Computed values

Within GGA-PBEsol, AgZr3C2 (P63/mmc) (on the lattice of CdZr3C2) is found to have an electronic density of states near the Fermi level (within about 0.4 eV) of 0.538 states/eV per atom.

Within MS1, cubic InSc3O (Pm-3m) is found to have a volume per atom of 18 Å³/atom.

Sc4ZrN5 (I4/m) was studied in r2SCAN+SOC, where its ΔHf equals -2.2 eV/atom.

Within r²SCAN, trigonal RuTa2 (P-3m1) is found to have a theoretical density of 15.71 g/cm^3, a mean nearest-neighbour distance of 2.735 angstrom, a length of lattice vector a of 4.522 angstrom, a c-axis length of 5.526 angstrom and an average of the 8 shortest interatomic distances from the Ta site of 2.768 angstrom.

Within PET-OMat-S (machine-learned potential), orthorhombic Cu3Au4Ru (Pmmm) is found to have a ΔHf of 0.1 eV/atom.

In experiments on unstrained InP (F-43m), the volume is 25.03 Å³/atom (diffraction). rock-salt InP (Fm-3m) (-1% biaxial strain in the (001) plane) was studied in HSE, where its volume per atom equals 20 Å³/atom.

Within PET-OMAD-S (machine-learned potential), trigonal Al4In2P3As3 (P3m1) is found to have an arithmetic mean of the Voigt and Reuss shear moduli of 33.35 GPa, an isotropic Young's modulus in the Voigt–Reuss–Hill (VRH) scheme of 86.15 GPa, an elastic stiffness c11 of 119.9 GPa, an elastic stiffness c12 of 46.98 GPa, an elastic stiffness c13 of 38.79 GPa and an elastic stiffness c33 of 131.6 GPa.

Experiment gives CsI3 (orthorhombic, Pnma) a formation enthalpy of -0.935 eV/atom. Within GGA-PBEsol, rhombohedral CsI3 (R-3m) is found to have a ΔHf of -1.0 eV/atom.

Within rSCAN, CsIF6 (R-3) is found to have a ΔHf of -2.0 eV/atom.

rhombohedral TiAl2MnO6 (R3) was studied in r2SCAN+rVV10 (remark: not the ground state), where its volume per atom equals 9 Å³/atom.

PdAgGa2 (P4/mmm) (on the lattice of PdCuGa2) was studied in r2SCAN+SOC, where its electronic density of states near the Fermi level (within about 0.2 eV) equals 0.239 states/eV per atom and its Fermi velocity averaged over the Fermi surface equals 10.33 10⁵ m/s.

Within HSE, Cu2ZnSiTe4 (Ama2) is found to have a strong optical absorption onset E_onset at 10 μm⁻¹ of 1.852 eV, a reflectance at 589 nm of 32.81 %, a refractive index at 589 nm of 3.484, an absorption index k at 589 nm of 0.797, a refractive index at 193 nm of 2.030 and an absorption index k at 193 nm of 2.303.

Within SCAN+rVV10, monoclinic ordered Mg0.5Hg0.5Se (C2/c) is found to have a computed lowest direct band-gap energy E_dir of 1.958 eV.

Within GGA-PBEsol, BiSbO4 (Cmmm) is found to have a Debye temperature (elastic) of 385.1 K.

Within SevenNet-0 (machine-learned potential), tetragonal Hf2Si3N5 (I4/mmm) is found to have a ΔHf of -0.7 eV/atom.

rhombohedral VCr2CdO6 (R3) (+2% strain applied along the [11-20] axis) was studied in GGA-PBEsol, where its net magnetic moment μ equals 0.7 μB/atom.

Within GGA-PBEsol, tetragonal Al2Sc2YN5 (I4/mmm) is found to have a volume per atom of 11 Å³/atom.

SrIr3Zn2 (P6/mmm) was studied in SevenNet-0 (machine-learned potential), where its volume per atom equals 18 Å³/atom.

Y2MnPt3Si4 (P-4m2) was studied in PBEsol+DMFT, where its max. long-lived d moment (PM state) equals 1.233 Bohr magnetons, its maximum instantaneous local moment of a d shell equals 2.269 Bohr magnetons and its QP mass enhancement equals 1.671.

WCo3Al2 (P4/mmm) was studied in EAM (force field) (remark: doubtful: it relaxed to a cell whose proportions differ from the given one's by over 8%), where its elastic stiffness c44 equals 77.40 GPa, its ν (Hill average) equals 0.354, its polycrystalline longitudinal sound velocity equals 4.595 km s⁻¹, its polycrystalline transverse sound velocity equals 2.185 km s⁻¹ and its Debye temperature (elastic) equals 304.1 K.

Within GGA-PBEsol, monoclinic Ir4Fe (C2/m) is found to have a length of lattice vector a of 8.441 angstrom, a b of 3.789 angstrom, a c-axis length of 5.966 angstrom, a theoretical density of 20.27 g/cm^3, a mean nearest-neighbour distance of 2.653 angstrom and a conventional-cell β of 134.9 degrees.

Within GGA-PBEsol, TaNb10 (C2/m) (at 10 GPa) is found to have a volume per atom of 17 Å³/atom.

Within GW (G0W0@PBEsol), trigonal PtSnS4 (P3m1) (-1% (0001) biaxial strain) is found to have a computed band-gap energy of 1.3 eV.

Within HSE, tetragonal In4Pt3IrSr2 (P-4m2) (at 1.5 GPa) is found to have an electronic density of states near the Fermi level (within about 0.2 eV) of 0.375 states/eV per atom.

rhombohedral CoMn3V2Si2 (R3m) was studied in GGA-PBEsol, where its bulk modulus B equals 270 GPa.

tetragonal In3Ni2Mn (P4/mmm) (at 4.5 GPa) was studied in HSE, where its electronic density of states near the Fermi level (within about 0.4 eV) equals 0.293 states/eV per atom and its maximum spin magnetic moment on a single atom equals 4.294 Bohr magnetons.

monoclinic Ba2Zn2PBiO (Cm) was studied in DFT-LDA (remark: doubtful: it includes the strain energy of another functional's geometry), where its ΔHf equals -1.1 eV/atom.

Within r²SCAN, trigonal RuW2 (P-3m1) is found to have an elastic stiffness c33 of 491.7 GPa, an elastic stiffness c44 of 86.74 GPa, a ν (Hill average) of 0.374, a polycrystalline longitudinal sound velocity of 4.986 km s⁻¹, a polycrystalline transverse sound velocity of 2.238 km s⁻¹ and a Debye temperature (elastic) of 303.0 K.

triclinic Cd2Zn2HgSTe4 (P1) (P1 configuration, 56% heteroatomic pairs) was studied in r²SCAN, where its conduction-band effective mass equals 0.09 mₑ.

RbNaAg2Se2 (C2/m) was studied in HISS+SOC, where its computed lowest direct band-gap energy E_dir equals 3.358 eV and its mh* (harmonic average over directions) equals 1.123 mₑ.

Within GGA-PBEsol, tetragonal V7Si (I4/mmm) is found to have an electronic density of states near the Fermi level (within about 0.2 eV) of 1.358 states/eV per atom.

Within GGA-PBEsol, tetragonal GeSiC (I-4m2) (-1.5% (001) biaxial strain) is found to have a volume per atom of 14 Å³/atom.